Computed values

[DFT (r2SCAN)] ZrNbC2 in R-3m, rhombohedral, single selenium impurity atom: heat of solution of Se on C's site = 1.46 eV, heat of solution of Se on C's site at saturation = 3.00 eV, change of volume by one atom of Se on C's site = 14.8 Å³
[r²SCAN+rVV10] NaTl3Se4 in P4/mcc: bulk modulus = 30 GPa
[DFT (r2SCAN)] M'-yttrium tantalate in P2/c, monoclinic: volume = 12.3 Å³/atom [measured: volume = 12.25 Å³/atom (diffraction)]
[DFT-PBEsol] Ba7Cu16AlO16 in I-42m, tetragonal: magnetic moment = 0.00 μB/atom